DFT results

compound, space group, case, method, remark, result, lab value
ordered RuGe0.25Si0.75, "R3, No. 146", "B_{Si} center, 1 in 12", GGA-PBE, doubtful: it includes the strain energy of another functional's geometry, substitution energy 1.80 eV, -
NiPt, -, "(110) film, about 12 Å thick ({100} on the underlying cubic axes), with Fe for the outermost Pt", GGA-PBEsol, -, density of states within about 0.2 eV of the Fermi level 1.309 states/eV per atom; spin polarisation near the Fermi level -63.08 %; largest spin moment on one atom 3.167 μB, -
pyrite-type NiAs2, Pa-3, -, r²SCAN, -, bulk modulus 127 GPa, -
YNi2Si2, I4/mmm, "(100) surface, 5.9 Å film", r²SCAN, -, work function 4.21 eV, -
Mg3ZnO4, R-3m, "(11-20) surface, 6.0 Å film", GGA-PBE, -, calculated band gap 1.44 eV, -
Al8C3SiGe2, "Cm, No. 8", -, LDA, -, energy of formation 0.15 eV per atom, -
BN, -, "S substituting for N in a sheet, 1 in 16", GGA-PBEsol, -, substitution energy 4.75 eV, -
InAlPAs(010) surface, "Pm, No. 6", 18.4 Å film, GGA-PBE, -, ionization potential 5.09 eV, -
In2AlAsSb2, "P3m1, No. 156", "S_{Sb} center (next to 1 Al and 3 In), 1 in 8", r²SCAN, -, density of states within about 0.4 eV of the Fermi level 0.135 states/eV per atom, -
MgO, Fm-3m, -, GGA-PBEsol, -, volume 9.5 Å³ per atom, "volume 9.31 Å³/atom (296 K, diffraction)"
V2TaMoC4, C2/m, -, PET-OMAD-S (machine-learned potential), without LO-TO splitting, top optical phonon 722 cm⁻¹, -
Mg2Zn3SeTe4, "Cm, No. 8", "neutral Vac_{Te} center (site 4 of 4), 30-atom cell, from the pure elements", PET-OMat-S (machine-learned potential), -, defect formation energy 3.06 eV, -
NbVO5, Cm, "(010) surface, 5.5 Å film", MACE-MPA-0+D3(BJ) (machine-learned potential), -, surface energy 0.62 J/m², -
NbWTe4, "P-6m2, No. 187", "Al_{Nb} center, 1 in 4", rev-vdW-DF2, -, substitution energy 1.99 eV, -
KInS2(110) surface, "I-42d, No. 122", 5.1 Å film, GGA-PBE, doubtful: it includes the strain energy of another functional's geometry, surface energy 0.17 J/m², -
KNa5S6, "Amm2, No. 38", "neutral Vac_{Na} center (site 1 of 3), 36-atom cell", HSE06, -, calculated widest gap near the Fermi level 1.627 eV; calculated gap between filled and empty levels 0.000 eV; net spin moment of the cell 1 μB; largest spin moment on one atom 0.083 μB, -
delta-titanium nitride(110) surface, -, 13.4 Å film, GGA-PBEsol, -, surface energy 2.99 J/m², -
BaSr3Ag8As8, "I4/mmm, No. 139", -, GGA-PBE, -, volume 23.0 Å³ per atom, -
In2GaSb2As(010) surface, "Cm, No. 8", 9.0 Å film, HSEsol, -, ionization potential 5.09 eV, -
BeZnGe2As2P2, C2, -, mBJ, -, hole mass (harmonic mean over directions) 0.255 m_e, -
NiAg3In8, "P422, No. 89", -, GGA-PBEsol, doubtful: it includes the strain energy of another functional's geometry, energy of formation -0.05 eV per atom, -
ordered Cd0.5Zn0.5Te(11-20) surface, "P3m1, No. 156", 6.8 Å film, GGA-PBE, -, surface energy 0.18 J/m², -
ordered WGe0.75Si1.25, "Amm2, No. 38", "neutral Vac_{W} center (next to 1 Ge and 9 Si), 24-atom cell", r2SCAN+rVV10, -, density of states within about 0.4 eV of the Fermi level 0.201 states/eV per atom, -
SrCd2Sb2(11-20) surface, "P-3m1, No. 164", 7.1 Å film, GGA-PBEsol, -, surface energy 0.56 J/m², -
indium arsenide (InAs), -, "(110) slab, about 11 Å thick, with Sb for the outermost As", SCAN, -, calculated band gap 0.55 eV, -
D023 zirconium trialuminide, -, -, WC, -, density of states within about 0.4 eV of the Fermi level 0.272 states/eV per atom, -
GeSnSi2O8, "P3, No. 143", -, GGA-PBE, -, density 2.785 g/cm³; mean distance to the nearest neighbour 1.691 Å; lattice constant a 5.284 Å; lattice constant c 9.259 Å; mean distance from Si to its 4 nearest neighbours 1.623 Å; mean distance from Sn to its 4 nearest neighbours 1.953 Å, -
rhenium (Re), "P6_3/mmc, No. 194", "(0001) surface plane, 4.5 Å film", r²SCAN, -, density of states within about 0.2 eV of the Fermi level 0.864 states/eV per atom, -
TiAl2, I41/amd, -, r²SCAN, -, calculated band gap 0.00 eV, -
Zr2Ta3C5, "C2/m, No. 12", -, GGA-PBEsol, -, lattice constant a 10.61 Å; lattice constant b 3.201 Å; lattice constant c 7.851 Å; β of the conventional cell 119.6 °, -
Ti2Nb5(110) surface, "C2/m, No. 12", 4.5 Å film, GGA-PBE, -, density of states within about 0.2 eV of the Fermi level 1.512 states/eV per atom, -
NiAgCu2(100) surface, "I-4m2, No. 119", 5.5 Å film, GGA-PBEsol, -, density of states within about 0.2 eV of the Fermi level 0.722 states/eV per atom, -